First-principles data

Cs₂InBi₂ (C2/m) | r2SCAN+rVV10 | electric field gradient Vzz at In: 2.70 ×10²¹ V/m² | asymmetry parameter of the electric field gradient at In: 0.95 | magnitude of the In quadrupole coupling constant: 50.4 MHz | max. NQR freq. (In): 7.75 MHz
Sr2PtGa10 (I4/mmm) | DFT-r2SCAN | absorptive part of the interband relative permittivity at 3 eV: 17 | absorptive part of the interband relative permittivity at 5 eV: 6.3
Pb₂TiF₈ (C2/m) | DFT-r2SCAN | 2p orbital population per F atom (occupied states): 5.6 | centre of gravity of the occupied F 2p states with respect to the top of the valence band: -2.85 eV
NbVGaC (P-3m1) | DFT-r2SCAN | CIELAB lightness L*: 76 | a* (CIELAB colour): -1 | color parameter b*: 0.00 | chroma C*: 1
Zr6CoAl2 (P-62m) | DFT-r2SCAN | shear modulus G: 57.8 GPa | tensile modulus: 148 GPa | transverse contraction ratio: 0.28 | volumetric mass density: 6.04 g/cm³ | K: 110 GPa | universal anisotropy index A^U: 0.00; vs observed: density = 6.08 g/cm³ (β1-K2UF6 type, X-ray density, X-ray powder diffraction)
Hf2GeC (P63/mmc) | DFT-r2SCAN | CIELAB lightness L*: 77 | a* (CIELAB colour): 0.00 | color parameter b*: 0.00 | chroma C*: 0.00
RbPbSnBr₅ (C2/c) | r2SCAN+rVV10 | distance between the nearest tin and bromine atoms: 2.75 Å | distance between the nearest lead and bromine atoms: 2.99 Å | distance between the nearest rubidium and bromine atoms: 3.41 Å
MgPd2Au5 (Pbam) | DFT-r2SCAN | formation energy per atom: -0.32 eV atom⁻¹
Mg₂CuZn₂ (Cmc2₁) | DFT-r2SCAN | 3d orbital population per Cu atom (occupied states): 9.8 | centroid of the occupied Cu 3d PDOS (EF = 0): -3.39 eV | 3d orbital population per Zn atom (occupied states): 10 | centroid of the occupied Zn 3d PDOS (EF = 0): -7.70 eV
potassium pentafluoroantimonate(III) (K₂SbF₅) (P2₁/c) | DFT-r2SCAN | 2p orbital population per F atom (occupied states): 5.7 | centre of gravity of the occupied F 2p states with respect to the top of the valence band: -3.23 eV
Sr₂Ir₄Sn₃Bi (P-4m2) | DFT-r2SCAN | formation energy per atom: -0.44 eV atom⁻¹
Zr₅Ni₂Ir (I4/mcm) | DFT-r2SCAN | 4d orbital population per Zr atom (occupied states): 3.1 | centroid of the occupied Zr 4d PDOS (EF = 0): -2.03 eV | 3d orbital population per Ni atom (occupied states): 8.8 | centroid of the occupied Ni 3d PDOS (EF = 0): -2.36 eV | 5d orbital population per Ir atom (occupied states): 7.9 | centroid of the occupied Ir 5d PDOS (EF = 0): -3.47 eV
Ba₂Pt₄ZnGe₃ (P-4m2) | DFT-r2SCAN | electric field gradient Vzz at Ba: 2.65 ×10²¹ V/m² | asymmetry parameter of the electric field gradient at Ba: 0.96 | magnitude of the Ba quadrupole coupling constant: 15.1 MHz | max. NQR freq. (Ba): 8.66 MHz | electric field gradient Vzz at Zn: 3.67 ×10²¹ V/m² | asymmetry parameter of the electric field gradient at Zn: 0.00
Lu₂MnO₂Se₂ (P-4m2) | DFT-r2SCAN | average Bader volume of Lu: 13.0 Å³ | average Bader volume of Mn: 14.5 Å³ | average Bader volume of O: 11.9 Å³ | average Bader volume of Se: 31.6 Å³
NaLiPdF₆ (P4₂nm) | DFT-r2SCAN | mean atomic volume: 12.2 A^3/atom
Ca₄Au₃Al (Pmm2) | DFT-r2SCAN | 5d orbital population per Au atom (occupied states): 9.8 | centroid of the occupied Au 5d PDOS (EF = 0): -4.89 eV | 3p orbital population per Al atom (occupied states): 3.0 | centroid of the occupied Al 3p PDOS (EF = 0): -1.84 eV
PrIr2Ge2 (P4/nmm) | DFT-r2SCAN | average net Bader charge per Pr atom: 1.68 e | average net Bader charge per Ir atom: -1.12 e | average net Bader charge per Ge atom: 0.28 e
PtCu4 (I4/m) | DFT-r2SCAN | formation energy per atom: -0.11 eV atom⁻¹
Ni₃SnSe₄ (C2) | DFT-r2SCAN | mean atomic volume: 21.3 A^3/atom
Na₂CeCrF₈ (P-1) | r2SCAN+U | density of states effective mass for electrons: 4.3 m_0 | Nc at room temperature: 2.2e+20 cm⁻³ | spacing of the two lowest conduction bands in the spin channel of the CBM: 0.31 eV | opposite-spin CB edge relative to the overall CB minimum: 0.90 eV | hole DOS effective mass: 33 m_0 | effective valence band density of states (300 K): 4.8e+21 cm⁻³
La₅Pd₂Ge₅ (C2/m) | DFT-r2SCAN | orbital-resolved DOS at EF for La 5d (eV⁻¹ per La atom): 0.41 | orbital-resolved DOS at EF for La 4f (eV⁻¹ per La atom): 0.076 | orbital-resolved DOS at EF for Pd 4d (eV⁻¹ per Pd atom): 0.24 | orbital-resolved DOS at EF for Ge 4s (eV⁻¹ per Ge atom): 0.052 | orbital-resolved DOS at EF for Ge 4p (eV⁻¹ per Ge atom): 0.53
Ti₅Mo₃ (Pmm2) | DFT-r2SCAN | orbital-resolved DOS at EF for Ti 3d (eV⁻¹ per Ti atom): 1.44 | orbital-resolved DOS at EF for Mo 4d (eV⁻¹ per Mo atom): 0.80
Rb₂AuBi (Cmcm) | r2SCAN+SOC | valence-band spin-splitting energy: 0.00 meV | spin-splitting parameter α of the valence band: 0.00 eV Å | magnitude of the conduction-band spin splitting: 0.00 meV | k-linear conduction-band spin-splitting coefficient: 0.00 eV Å
Ca₅Mg₄In₄ (I4/m) | DFT-r2SCAN | stiffness matrix element C16: 6.2 GPa
Fe₄Ir₂GaGe (P-4m2) | DFT-r2SCAN | DOS at the Fermi level (SOC included): 0.55 per eV per atom
Hf₃Zr₃CuSb₂ (P-62m) | DFT-r2SCAN | 5d orbital population per Hf atom (occupied states): 3.1 | centroid of the occupied Hf 5d PDOS (EF = 0): -1.71 eV | 4d orbital population per Zr atom (occupied states): 3.2 | centroid of the occupied Zr 4d PDOS (EF = 0): -1.68 eV | 3d orbital population per Cu atom (occupied states): 9.5 | centroid of the occupied Cu 3d PDOS (EF = 0): -3.85 eV
Sc2Co3Cu (R-3m) | DFT-r2SCAN | CIELAB lightness L*: 80 | a* (CIELAB colour): 1 | color parameter b*: 3 | chroma C*: 3
C₁₆H₁₅N₃ (P-1) | r2SCAN+rVV10 | hole effective mass at 3° from the normal to the ac plane: 1.9 m_0 | hole effective mass at 2 degrees from the crystallographic c direction: 2.8 m_0 | hole mass 4° off the bc-plane normal: 24 m_0
ScP (P63/mmc) | DFT-r2SCAN | CIELAB lightness L*: 70 | a* (CIELAB colour): 1 | color parameter b*: 0.00 | chroma C*: 1
Li₂Ni₃GaO₈ (C2/m) | r2SCAN+U | 3d orbital population per Ni atom (occupied states): 8.0 | centre of gravity of the occupied Ni 3d states with respect to the top of the valence band: -4.23 eV | 4s orbital population per Ga atom (occupied states): 0.5 | centre of gravity of the occupied Ga 4s states with respect to the top of the valence band: -6.15 eV | 4p orbital population per Ga atom (occupied states): 0.7 | centre of gravity of the occupied Ga 4p states with respect to the top of the valence band: -4.83 eV
C₄HN₇O₃ (P2₁/c) | r2SCAN+rVV10 | mean atomic volume: 12.0 A^3/atom; vs observed: volume = 12.90 Å³/atom (298 K, diffraction)
C₂₂H₃₂N₂NiO₁₀ (P1) | r2SCAN+rVV10 | electron mass parallel to the a-axis: 13 m_0